* ZnTaNO₂ (I4/mcm, #140): r2SCAN50 computed band gap 3.94 eV
* Sr₂SiF₈ (C2/m, #12): WC computed band gap 6.79 eV
* RbMnVBr₆ (P312, #149), (112̄0) face, film thickness 6.7 Å: DFT (PBEsol) computed band gap 0.46 eV
* TiCoP (Pnma, #62), (001) face, film thickness 13.5 Å: HISS computed band gap 0.00 eV
* Ca₄Mg (P4̄2₁c, #114), (110) face, film thickness 14.9 Å: DFT (r2SCAN) computed band gap 0.00 eV
* AlGaSbAs (Cmmm, #65): sX-LDA computed band gap 0.56 eV
* RbCrI3 (C2/m), (100) surface, 20.4 Å film: hybrid DFT (HSE06) computed band gap 2.11 eV
* W₅S₇Se₃ (Cm, #8), 2D slab, 2 ML: HSE06+D3(BJ) computed band gap 1.84 eV; vs experiment: WS1.4Se0.6 (alloy, P63/mmc): optical gap 1.81 eV (1 layer, micro-photoluminescence peak)
* TaWC₂, (112̄0)-oriented slab, thickness ≈ 7 Å: HISS computed band gap 0.00 eV
* fluorite-type uranium dinitride, (111) face, film thickness 15.1 Å: DFT (PBEsol) computed band gap 0.73 eV
* RbZnInAs₂ (C2/m, #12): hybrid DFT (HSE06) computed band gap 1.01 eV
* Mg₂Cd₂S₃Te (P3m1, #156), (112̄0) face, film thickness 6.3 Å: DFT (r2SCAN) computed band gap 2.45 eV
* Ta₈Rh (I4/mmm, #139), (110) face, film thickness 13.6 Å: hybrid DFT (HSE06) computed band gap 0.00 eV
* FeOs3In12 (Amm2): DFT (PBEsol) computed band gap 0.20 eV
* NaOsOCl₄ (C2/m, #12), 2D slab, 1 layer thick: optB88-vdW computed band gap 0.00 eV
* La₃ZnAl₃Si₂ (P6̄2m, #189), (101̄0) face, film thickness 18.7 Å: HISS computed band gap 0.00 eV
* MoCoNi₂Si₅ (Imm2, #44): MS1 computed band gap 0.00 eV
* InGaAsSb (P3m1): GW (G0W0 from HSE06) computed band gap 0.50 eV
* SrSnS₂ (P2₁/m, #11), (100) face, film thickness 12.6 Å: hybrid DFT (HSE06) computed band gap 1.66 eV
* Ca3HfSn2N6 (C2/m): hybrid DFT (HSE06) computed band gap 2.74 eV
* AgZn₄ (I4/mmm, #139): hybrid DFT (HSE06) computed band gap 0.00 eV
* La₂Cu₂O₅ (Pbam, #55), (100) face, film thickness 10.8 Å: r2SCAN+SOC computed band gap 0.00 eV
* dibarium nitride (Ba₂N) (R3̄m, #166), (112̄0) face, film thickness 7.9 Å: DFT (r2SCAN) computed band gap 0.00 eV; vs experiment: bulk Ba2N (R-3m): band gap 0 eV (metallic, no gap)
* CrSb₃S₈ (R3̄m, #166): HSE03 computed band gap 0.00 eV